CsCl-type GdCd (Pm-3m): calculated and measured properties

Lattice constant a
- calculated, DFT (PBEsol): 3.714 Å
- expt.: 3.748 Å (CsCl type, 298 K)
- expt.: 3.75 Å (powder, X-ray diffraction)